{"formula": "L11 CuPt", "case": "at 9 GPa", "xc": "r2SCAN", "remark": "without LO-TO splitting", "ω_max(Γ) [cm-1]": 263}
{"formula": "Ca2PbTe3", "sg": "P-3m1, #164", "xc": "r2SCAN", "remark": "without LO-TO splitting", "ω_max(Γ) [cm-1]": 215}
{"formula": "Pt5Rh", "sg": "Cmmm, #65", "case": "-3% biaxial strain in the (010) plane", "xc": "PBEsol", "remark": "without LO-TO splitting", "ω_max(Γ) [cm-1]": 223}
{"formula": "In5NP4", "sg": "R3m, #160", "case": "+3% uniaxial strain along [0001], other dimensions held", "xc": "SevenNet-0 (machine-learned potential)", "remark": "without LO-TO splitting", "ω_max(Γ) [cm-1]": 429}
{"formula": "Cd3MgS3Se", "sg": "P3m1, #156", "case": "+2.4% biaxial strain in the (0001) plane, other dimensions held", "xc": "r2SCAN", "remark": "without LO-TO splitting", "ω_max(Γ) [cm-1]": 308}
{"formula": "ordered Mg0.5Zn0.5Se", "sg": "P-4m2, #115", "case": "at 4 GPa", "xc": "PBEsol", "remark": "without LO-TO splitting", "ω_max(Γ) [cm-1]": 331}
{"formula": "AsNaSr", "sg": "F-43m, #216", "xc": "PBEsol+D3", "remark": "without LO-TO splitting", "ω_max(Γ) [cm-1]": 160}
{"formula": "BPt2", "sg": "P63/mmc, #194", "case": "+0.75% biaxial strain in the (0001) plane", "xc": "HSE06", "remark": "without LO-TO splitting", "ω_max(Γ) [cm-1]": 518}
{"formula": "B2LaMo2N2Y", "sg": "P4mm, #99", "xc": "PET-OMat-S (machine-learned potential)", "remark": "without LO-TO splitting", "ω_max(Γ) [cm-1]": 1012}
{"formula": "CrIr3Mn3V", "sg": "P-6m2, #187", "case": "+2% uniaxial strain along [11-20], other dimensions held", "xc": "SevenNet-l3i5 (machine-learned potential)", "remark": "without LO-TO splitting", "ω_max(Γ) [cm-1]": 319}
{"formula": "AlNO4", "sg": "P21, #4", "xc": "HISS+SOC", "remark": "without LO-TO splitting", "ω_max(Γ) [cm-1]": 1270}
{"formula": "AuMoV2", "sg": "P4/nmm, #129", "xc": "MACE-MPA-0 (machine-learned potential)", "remark": "without LO-TO splitting", "ω_max(Γ) [cm-1]": 280}
{"formula": "Ti3AlC", "sg": "Pm-3m", "xc": "SevenNet-l3i5 (machine-learned potential)", "remark": "without LO-TO splitting", "ω_max(Γ) [cm-1]": 597}
{"formula": "lithium niobate-type magnesium titanium trioxide", "xc": "optPBE-vdW", "remark": "without LO-TO splitting", "ω_max(Γ) [cm-1]": 762, "experiment": "MgTiO3 (R-3): highest zone-centre phonon = 714 cm⁻¹ (powder, 293 K, Raman spectroscopy)"}
{"formula": "Ca3MgO4", "sg": "Cmmm, #65", "case": "+1.6% uniaxial strain along [001], other dimensions held", "xc": "r2SCAN", "remark": "without LO-TO splitting", "ω_max(Γ) [cm-1]": 527}
{"formula": "boron monoselenide", "sg": "Fmm2, #42", "xc": "LDA", "remark": "without LO-TO splitting", "ω_max(Γ) [cm-1]": 1004}
{"formula": "Ta6AgPd3", "sg": "Amm2", "xc": "r2SCAN", "remark": "without LO-TO splitting", "ω_max(Γ) [cm-1]": 187}
{"formula": "Ba4SrAu2S7O", "sg": "Cm", "case": "-1.5% biaxial strain in the (100) plane", "xc": "PET-MAD-S 1.6 (machine-learned potential)", "remark": "without LO-TO splitting", "ω_max(Γ) [cm-1]": 468}
{"formula": "karelianite (vanadium trioxide)", "case": "-2% biaxial strain in the (10-10) plane", "xc": "r2SCAN", "remark": "doubtful; without LO-TO splitting", "ω_max(Γ) [cm-1]": 584}
{"formula": "lithium metaaluminate", "sg": "I-42d, #122", "xc": "HISS", "remark": "without LO-TO splitting", "ω_max(Γ) [cm-1]": 790}
{"formula": "Cd3Mg2Sc2Zn", "sg": "P-4m2, #115", "xc": "PBEsol", "remark": "without LO-TO splitting", "ω_max(Γ) [cm-1]": 248}
{"formula": "AsBi2Ca4SbZn2", "sg": "Cm, #8", "xc": "r2SCAN", "remark": "without LO-TO splitting", "ω_max(Γ) [cm-1]": 248}
{"formula": "AlCoCuNb", "sg": "F-43m, #216", "xc": "LDA", "remark": "without LO-TO splitting", "ω_max(Γ) [cm-1]": 311}
{"formula": "Pt3Pb", "sg": "Pm-3m", "case": "on the lattice of Pt3Al", "xc": "PBEsol", "remark": "without LO-TO splitting", "ω_max(Γ) [cm-1]": 228}